Simulation summary

According to HSE06, Tl2ZnF4 (I4/mmm) (+2% biaxial strain in the (001) plane) has a V/N of 18 Å³ per atom.

According to PBEsol, intermetallic ZrIr₂Au (P4/mmm, No. 123) has a V/N of 16 Å³ per atom.

Measurements on C6H16O14 (P-1) at ambient pressure find a volume of 7.50 Å³/atom (295 K, diffraction). At the HSE06+D3 level, C6H16O14 (P-1) (at 4 GPa) shows a V/N of 7 Å³ per atom.

According to SCAN+rVV10, intermetallic Nb₂Ru (I4/mmm, No. 139) has a V/N of 16 Å³ per atom.